HSE gives Ruddlesden–Popper Sr$_{3}$Ti$_{2}$O$_{7}$ in I4/mmm, #139 a formation energy per atom of -3.21 eV atom⁻¹.

PBE+D3 gives Ba$_{2}$GdNbO$_{6}$ (barium gadolinium niobate) in I4/m, #87 a formation energy per atom of -3.14 eV atom⁻¹.

r2SCAN-L gives defect chalcopyrite ZnGa2Se4 in I-4 a formation energy per atom of -0.72 eV atom⁻¹.

As measured, NdIr2 (Fd-3m) has a formation enthalpy of -203 kJ/mol, or -0.701 eV per atom (give or take 0.016, by direct synthesis calorimetry). PBE+D3 predicts that NdIr2 in Fd-3m has a formation energy per atom of -0.68 eV atom⁻¹.